First-principles data

β-NaS [P63/mmc], +1% biaxial strain in the (0001) plane / DFT (PBEsol) / (0001) out-of-plane strain: -0.448 %
TiF2Br2 [Cmmm], +2% biaxial strain in the (010) plane, other dimensions held / PET-OMAD-S+D3(BJ) (machine-learned potential) / energy relative to the unstrained structure: 8.715 meV/atom / mean in-plane normal stress in the tension-positive convention: 2.829 GPa
hexagonal SiO2 [P6_322] / HSE06@PBE / calculated lowest direct band-gap energy E_dir: 7.277 eV; vs experiment: SiO2 (P42/mnm): optical gap = 8.75 eV (single crystal, 290 K, optical absorption threshold)
NiCu4 [R-3m] / DFT (PBEsol) / ΔE_f: 0.00 eV per atom
bcc Nb, under biaxial strain of +2% in the (001) plane / DFT (PBE) (remark: doubtful) / energy relative to the unstrained structure: 9.544 meV/atom
BCT-ZnO, under biaxial strain of +2% in the (001) plane / DFT (PBEsol) / electron effective mass m*: 0.14 m₀; vs experiment: unstrained ZnO (wurtzite, P63mc): electron mass = 0.28 m_e (isotropic)
monoclinic HfZr2Ti3N6 [Cm], under biaxial strain of +1.5% in the (001) plane / r2SCAN meta-GGA / V/N: 11.0 Å³ per atom
monoclinic Mg5Zn2O7 [C2/m], uniaxial strain ε = +4.5% along [010] / HSE06@PBE / calculated lowest direct band-gap energy E_dir: 5.160 eV